Computed values

* CaCoS2O8 (space group #12), 120-degree spiral spin configuration: HSE06 computed band gap 4.95 eV
* urea (CH4N2O) (space group #113), pressurized to 4 GPa: HISS computed band gap 7.71 eV; vs measured: CH4N2O (P-421m) at ambient pressure: optical gap = 6.18 eV (optical data)